Computed values

r²SCAN predicts that the (001) surface of Sc3GeS2 [Immm] (film 5.6 angstroms in thickness) has an average nearest-neighbor distance of 2.615 Å, a slab thickness between the outermost nuclei of 3.827 Å and a shortest interatomic distance of 2.567 Å. HLE17 gives W2Ir9Pd [P4/mmm] a N(E) within ~0.4 eV of EF of 0.756 states/eV per atom. SevenNet-0 (machine-learned potential) gives the (100) surface of AgIn8 [I4/mmm] (film 4.9 angstroms in thickness) a surface formation energy of 0.30 J m-2. HISS predicts that Cu_{Pt} (site 4 of 4) in Ti4Pt4Ge3Si [R3m] (substitution level 1/12) has a calculated energy gap between occupied and unoccupied states of 0.000 eV. vdW-DF2 gives W_{Ta} (3-fold site) in Ta4AlC3 MAX phase (W doping level: 12.5%) a N(E) within ~0.4 eV of EF of 0.376 states/eV per atom. r²SCAN predicts that Pb substituting for Al in ScIn2Al2N5 [Imm2] (1 in 10) has a cell parameter a of 3.359 Å, a b-axis lattice constant of 17.11 Å, a unit-cell parameter c of 4.669 Å, an avg. dopant–NN distance (4 neighbors) of 2.265 Å and a relative variation of the volume per atom of 2.667 %. PET-OMat-S (machine-learned potential) gives Mo8Rh4AlNi3 [I4/mmm] a G_VRH of 99.15 GPa, a VRH-averaged elastic modulus E of 259.4 GPa, a highest zone-center phonon frequency of the computed cell of 374.7 cm^-1, an E_mix (ref. Mo2RhAl and Mo2RhNi, both P4/mmm) of 2.769 meV per atom, a Voigt-Reuss-Hill Poisson ratio ν_VRH of 0.308 and a longitudinal acoustic velocity (polycrystalline average) of 5.956 km/s. BEEF-vdW predicts that Ir2RhSn4 [P1] has a N(E) within ~0.4 eV of EF of 0.544 states/eV per atom. rev-vdW-DF2 gives In4AlGaTe2Se4 [Cm] (remark: doubtful: the gap is so narrow that the bands may be inverted) a hole conductivity effective mass (directional harmonic mean) of 0.112 m_0. r²SCAN predicts that the (010) surface of TiGeN2O [Cc] (film 6.0 angstroms in thickness) has a surface formation energy of 1.48 J m-2. PBEsol gives Mo_{Ti} in half-Heusler TiPtGe [F-43m] (substitution level 1/8) (remark: doubtful: the moment doesn't fit the electron count, so bands are partly filled on this k-mesh) a calculated largest energy gap near the Fermi level of 0.622 eV and a calculated energy gap between occupied and unoccupied states of 0.000 eV. SevenNet-l3i5 (machine-learned potential) predicts that Zr3Ni2Si4 [C2/m] has a G_VRH of 63.71 GPa, a VRH-averaged elastic modulus E of 168.6 GPa, a Voigt-Reuss-Hill Poisson ratio ν_VRH of 0.323, a longitudinal acoustic velocity (polycrystalline average) of 6.383 km/s, a vt (polycrystal) of 3.265 km/s and a Debye temperature from elastic constants of 436.4 K. SOGGA gives a sheet of ScBiTe3 [R3m] (2L) (remark: doubtful) an EA of 5.40 eV. r²SCAN+rVV10 gives the (10-11) surface of HfCo6Si6 [P6/mmm] (film 7.3 angstroms in thickness) a calculated energy band gap of 0.00 eV. PBEsol predicts that MnPdNi4 [P4mm] has a N(E) within ~0.4 eV of EF of 1.371 states/eV per atom, a near-EF spin polarization of -40.30 %, a G_VRH of 72.28 GPa, a VRH-averaged elastic modulus E of 191.1 GPa, a c11 of 267.4 GPa and a c12 of 80.74 GPa. r²SCAN+D3(BJ) predicts that N_{S} (site 4 of 4) in Ta2CuS4 [P3m1] (substitution level 1/16) has a cell parameter a of 3.330 Å, a unit-cell parameter c of 12.56 Å, an avg. dopant–NN distance of 1.938 Å and a relative variation of the volume per atom of -1.472 %. Experiment gives CaHI (P4/nmm) a volume of 24.70 Å³/atom (diffraction). PET-OMat-S+D3(BJ) (machine-learned potential) gives CaHI [P4/nmm] a volume per atom of 22.5 Å³ per atom. PBEsol predicts that the (100) surface of YCo4Sn2Ge4 [I-42m] (film 9.8 angstroms in thickness) has a work function Φ of 4.55 eV. PBEsol gives the (010) surface of high-temperature La2WO6 (film 8.8 angstroms in thickness) a surface formation energy of 0.61 J m-2. PBEsol gives the (010) surface of LaY5Bi6 [C2/m] (6.7 Å film) a N(E) within ~0.2 eV of EF of 0.629 states/eV per atom. HSE06 gives Te_{S} in Fr2MgS2 [Ibam] (substitution level 1/12) a cell parameter a of 7.672 Å, a b-axis lattice constant of 14.29 Å, a unit-cell parameter c of 6.646 Å, an avg. dopant–NN distance (2 neighbors) of 2.834 Å and a relative variation of the volume per atom of 2.825 %. HSE06 gives a (100) film of Mn2Hg5 (about 10 Å thick, with Au for the outermost Hg) a calculated energy band gap of 0.00 eV. When CdSe (P63mc) is measured, the hole mass is 0.6 m_e (density-of-states). LDA predicts that cubic cadmium selenide [F-43m] has a hole conductivity effective mass (directional harmonic mean) of 0.102 m_0. Measurements on undoped Hf2SSe3 (alloy, P-3m1) find a band gap of 1.35 eV (300 K, optical absorption edge). rVV10 gives Br_{S} in Hf2SSe3 [P2/m] (substitution level 1/4) a calculated largest energy gap near the Fermi level of 0.649 eV and a calculated energy gap between occupied and unoccupied states of 0.000 eV. HSE06 predicts that a neutral Ti-on-Ta antisite (site 1 of 2) in Ta2TiSi3C6 [P3m1] (36-atom cell, from the pure elements) (remark: doubtful: it includes the strain energy of another functional's geometry) has a formation energy E_f of -0.68 eV. PBEsol gives Zn_{Sn}^0 in PtCuZn3Sn2 [P63/mmc] (42-atom supercell, referenced to the pure elements) (remark: doubtful) a formation energy E_f of 0.02 eV. PBEsol predicts that FeBiSbF8 [Cm] has a largest local magnetic moment (spin contribution) of 3.452 Bohr magnetons and an E_mix (ref. FeBi2F8 and FeSb2F8, both C2/m) of 6.657 meV per atom. r²SCAN gives the (110) surface of RbK2H2F [I4/mmm] (film 11.2 angstroms in thickness) a surface formation energy of 0.17 J m-2. MACE-MPA-0 (machine-learned potential) predicts that the (110) surface of MgY2Te4 [C2/m] (12.2 Å film) has a surface formation energy of 0.45 J m-2. PET-OMAD-S (machine-learned potential) predicts that Sc3SiN [P4/mbm] (remark: without LO-TO splitting) has an ω_max(Γ) of 535 cm^-1. PET-MAD-S 1.6 (machine-learned potential) predicts that Ba2Ag2Zn4GaPb [C2] has an E_f of -0.31 eV atom⁻¹. r²SCAN predicts that Al2Ga4AsP5 [P1] has a density of 3.759 g/cc, an average nearest-neighbor distance of 2.368 Å, a cell parameter a of 6.705 Å, a b-axis lattice constant of 6.706 Å, a unit-cell parameter c of 7.464 Å and a mean Ga–neighbor distance (4 nearest neighbors) of 2.379 Å.